Computed values

InGaAl4P2As4 (Cm), +3% biaxial strain in the (100) plane, other dimensions held; GGA-PBEsol (remark: without LO-TO splitting); highest zone-center phonon frequency: 391 cm-1
AlAsGa2Sb2 (I-4m2), -3% uniaxial strain parallel to [110]; PET-OMat-S (machine-learned potential) (remark: without LO-TO splitting); highest zone-center phonon frequency: 251 cm-1
CdPbSe2 (R3m); r²SCAN+rVV10 (remark: without LO-TO splitting); highest zone-center phonon frequency: 198 cm-1
ordered Hf0.5Ti0.5Au (P4mm), -2.25% equibiaxial strain in (001), other strain components zero; GGA-PBEsol (remark: without LO-TO splitting); highest zone-center phonon frequency: 272 cm-1
In3BN2P2 (P-4m2), -0.75% biaxial strain in the (001) plane; PET-OMAD-S (machine-learned potential) (remark: without LO-TO splitting); highest zone-center phonon frequency: 644 cm-1
Ge2P3SbZn2 (C2), -1.2% uniaxial strain parallel to [010]; GGA-PBEsol (remark: without LO-TO splitting); highest zone-center phonon frequency: 367 cm-1
TaNbBi2O10 (Amm2); GGA-PBEsol (remark: without LO-TO splitting); highest zone-center phonon frequency: 885 cm-1
Ag2AuF6Na3 (C2/m); r²SCAN (remark: without LO-TO splitting); highest zone-center phonon frequency: 516 cm-1
3R-AgGaO2, +2% uniaxial strain parallel to [11-20]; HSE (remark: without LO-TO splitting); highest zone-center phonon frequency: 671 cm-1; vs lab value: unstrained AgGaO2 (3-layer polytype, R-3m): highest zone-centre phonon 674 cm⁻¹ (powder, Raman)
ScZr2AgCu2Al3 (Amm2); GGA-PBEsol (remark: without LO-TO splitting); highest zone-center phonon frequency: 330 cm-1
CuO4Sr2Zn (P4/mmm), in the Ba2CuZnO4 lattice; SevenNet-l3i5 (machine-learned potential) (remark: without LO-TO splitting); highest zone-center phonon frequency: 695 cm-1
CuAlGaS3Br (Cm); r²SCAN (remark: without LO-TO splitting); highest zone-center phonon frequency: 456 cm-1
Ti4MoCu3 (P4/mmm); MACE-MPA-0 (machine-learned potential) (remark: without LO-TO splitting); highest zone-center phonon frequency: 234 cm-1
AsBaRh2 (R-3m); SG4 (remark: without LO-TO splitting); highest zone-center phonon frequency: 230 cm-1
Ge2NiPtSi2 (R-3m); r²SCAN (remark: without LO-TO splitting); highest zone-center phonon frequency: 300 cm-1
Co2N (Pnnm), shear strain of +5.4% between the [010] and [100] directions; GGA-PBEsol (remark: without LO-TO splitting); highest zone-center phonon frequency: 730 cm-1
Be3N2 (P63/mmc), +1.2% biaxial strain in the (0001) plane; GGA-PBEsol (remark: without LO-TO splitting); highest zone-center phonon frequency: 1116 cm-1
Hf2S2Se4Sn (P3m1), +1.5% equibiaxial strain in (0001); rVV10 (remark: without LO-TO splitting); highest zone-center phonon frequency: 297 cm-1
InIrMgZr (F-43m), +3% equibiaxial strain in (001), other strain components zero; GGA-PBEsol (remark: without LO-TO splitting); highest zone-center phonon frequency: 273 cm-1
enargite-type Cu3PS4, -0.5% equibiaxial strain in (010); r²SCAN (remark: without LO-TO splitting); highest zone-center phonon frequency: 500 cm-1; vs lab value: unstrained Cu3PS4 (Pmn21): highest zone-centre phonon 539 cm⁻¹ (298 K, A' mode, IR and Raman)
CaZn7O8 (P3m1), +0.75% biaxial strain in the (10-10) plane; r²SCAN (remark: without LO-TO splitting); highest zone-center phonon frequency: 555 cm-1
InGa3N3As (Cm), +1% biaxial strain in the (010) plane; PET-OMat-S (machine-learned potential) (remark: without LO-TO splitting); highest zone-center phonon frequency: 564 cm-1
FeSe (P6_3/mmc); GGA-PBEsol (remark: without LO-TO splitting); highest zone-center phonon frequency: 211 cm-1
SSe3Sn5Te (R3m), +0.75% uniaxial strain parallel to [0001]; r²SCAN (remark: without LO-TO splitting); highest zone-center phonon frequency: 206 cm-1
SrCaZn (P4/nmm); GGA-PBEsol (remark: without LO-TO splitting); highest zone-center phonon frequency: 212 cm-1
Ga2Se2Te (I4_1md), -1.5% equibiaxial strain in (110); PET-MAD-S 1.6 (machine-learned potential) (remark: without LO-TO splitting); highest zone-center phonon frequency: 287 cm-1
Cu3W (Pm-3m), in the WRu3 lattice; r²SCAN (remark: without LO-TO splitting); highest zone-center phonon frequency: 152 cm-1
CGe3Si2 (P3m1); GFN1-xTB (tight binding) (remark: without LO-TO splitting); highest zone-center phonon frequency: 700 cm-1
Cd4Se5Sn (I4/mmm); PET-MAD-S 1.6 (machine-learned potential) (remark: without LO-TO splitting); highest zone-center phonon frequency: 165 cm-1
YInS2 (R-3m); GGA-PBEsol (remark: without LO-TO splitting); highest zone-center phonon frequency: 260 cm-1
In5P4Sb (I-4m2), -2% biaxial strain in the (001) plane; r²SCAN (remark: without LO-TO splitting); highest zone-center phonon frequency: 332 cm-1
Cu2Ge4TaTi (P4mm); PET-OMat-S (machine-learned potential) (remark: without LO-TO splitting); highest zone-center phonon frequency: 247 cm-1